Computed values

| formula | space group | case | functional | remark | result | measured |
|---|---|---|---|---|---|---|
| YSc2N3 | P4/mmm | neutral Y-on-Sc antisite (site 3 of 3), 48-atom cell, from the pure elements | LDA | - | energy of formation 0.75 eV | - |
| ordered Hf0.5Ti0.5Te2 | - | two-dimensional structure | PBE | - | density of states N(E) averaged over approximately EF ± 0.4 eV 0.377 states/eV per atom | - |
| rhombohedral ordered Cd0.5Hg0.5S(11-20) | R3m, no. 160 | thickness t = 8.4 Å | PBE | - | theoretical band gap 1.14 eV | - |
| A15 Nb3Sb | - | - | r2SCAN | - | B0 181 GPa | - |
| monoclinic ordered W0.5Mo0.5S2 | C2/m, no. 12 | two-dimensional structure, number of layers: 1 | SevenNet-l3i5+D3(BJ) (machine-learned potential) | - | ΔHf -0.90 eV/atom | - |
| orthorhombic RuPt4(001) | Immm, no. 71 | thickness t = 6.9 Å | PBEsol | - | density of states N(E) averaged over approximately EF ± 0.2 eV 1.098 states/eV per atom | - |
| trigonal Ga2CS | P3m1, no. 156 | with +2% equibiaxial strain parallel to (0001) in the ordered crystal's frame | PBE | - | theoretical largest spacing between adjacent energy levels near the Fermi level 0.935 eV; theoretical energy gap between occupied and unoccupied states 0.935 eV | - |
| ZrTaC2 | R-3m | (11-20) surface, 8.0 Å film | PBEsol | - | work function Φ 3.66 eV | - |
| rhombohedral TiSi6C7 | R3m, no. 160 | - | PBEsol | - | ΔHf -0.21 eV/atom | - |
| monoclinic CuInTe2(010) | C2/m, no. 12 | thickness t = 6.2 Å | PBE | - | work function Φ 4.49 eV | - |
| monoclinic Ta2W2Mo(010) | Cm, no. 8 | thickness t = 6.7 Å | LDA+SOC | - | work function Φ 4.97 eV | - |
| orthorhombic AsSbSe3 | Pnma, no. 62 | neutral V_{As} center, 40-atom simulation cell | rVV10 | - | average outward relaxation of the first-neighbor shell around the defect -0.153 Å; maximum change in position of a host atom 0.552 Å | - |
| orthorhombic ordered Hf0.5Ti0.5N(001) | Pmmn, no. 59 | thickness t = 15.8 Å | LDA | - | density of states N(E) averaged over approximately EF ± 0.2 eV 0.383 states/eV per atom | - |
| monoclinic CdMnSe2 | Cm, no. 8 | neutral V_{Mn} center, 32-atom simulation cell | WC | doubtful: the moment doesn't fit the electron count, so bands are partly filled on this k-mesh | net magnetic moment of the simulation cell (spin only) 5.274 Bohr magnetons; largest on-site spin moment 4.516 Bohr magnetons | - |
| rhombohedral Sb2SeTe2 | R3m, no. 160 | two-dimensional structure, 2 ML | LDA | - | cleavage energy Ecl 0.37 J/m^2 | - |
| rhombohedral TaW3 | R-3m, no. 166 | - | r2SCAN | doubtful: it includes the strain energy of another functional's geometry | ΔHf -0.07 eV/atom | - |
| B20 CoSi(001) | - | thickness t = 8.8 Å | PBE | doubtful: it includes the strain energy of another functional's geometry | surface energy 1.89 J/m^2 | - |
| cubic ordered Sn0.125Si0.875 | P-43m, no. 215 | neutral V_{Sn} center, 32-atom simulation cell | rSCAN | - | net magnetic moment of the simulation cell (spin only) 2 Bohr magnetons; largest on-site spin moment 0.143 Bohr magnetons | - |
| tetrataenite (NiFe) | - | (101) surface plane, thickness t = 12.3 Å | PBE | - | work function Φ 4.86 eV | - |
| Cd2ZnTe3 | C2 | - | PET-MAD-S 1.6+D3(BJ) (machine-learned potential) | - | atomic volume 32.2 Å³ per atom | - |
| orthorhombic PtPb4 | Ccce, no. 68 | - | PBEsol | - | atomic volume 27.0 Å³ per atom | PtPb4 (P4/nbm): volume = 26.55 Å³/atom (diffraction) |
| Hf2GeSiO8 | I-4m2 | neutral O interstitial, 48-atom cell, from the pure elements | PBEsol | - | energy of formation 2.09 eV | - |
| orthorhombic PdNiSi2 | Pmn21, no. 31 | - | PBE | - | density of states N(E) averaged over approximately EF ± 0.2 eV 0.308 states/eV per atom; Voigt–Reuss–Hill shear modulus 64.69 GPa; modulus of elasticity (Hill average) 170.6 GPa | - |
| monoclinic Ni3Cd2Sn2(110) | C2/m, no. 12 | thickness t = 11.6 Å | PBE | - | density of states N(E) averaged over approximately EF ± 0.2 eV 0.655 states/eV per atom | - |
| SnPtSe4 | - | neutral V_{Sn} center in a sheet, biaxial strain ε∥ = -2%, cell size 36 atoms, pure-element references | MACE-MPA-0 (machine-learned potential) | - | energy of formation 2.71 eV | - |
| orthorhombic CsRbSnIBr5 | Imm2, no. 44 | - | PET-OMAD-S (machine-learned potential) | - | atomic volume 35.8 Å³ per atom | - |
| GeHfSn4N8 | Pm | - | PBE | doubtful | ΔHf 0.04 eV/atom | - |
| Bi3SbSeTe5 | P1 | Ge substituting for Sb, 1 in 4 | r²SCAN+rVV10 | - | energy of substitution 0.54 eV | - |
| orthorhombic BaZrGe2(100) | Pmn21, no. 31 | thickness t = 3.9 Å | PBEsol | - | valence band maximum below the vacuum level 2.26 eV | - |
| rhombohedral GaAlNAs | R3m, no. 160 | Sn_{Al} center, site fraction 1/7 | r2SCAN | - | density of states N(E) averaged over approximately EF ± 0.4 eV 0.092 states/eV per atom | - |
| monoclinic Nb3Co5Ni3 | Cm, no. 8 | - | MACE-MPA-0 (machine-learned potential) | - | ΔHf -0.14 eV/atom | - |
| half-Heusler ScNiSb(110) | F-43m, no. 216 | thickness t = 10.7 Å | r2SCAN | - | surface energy 1.51 J/m^2 | - |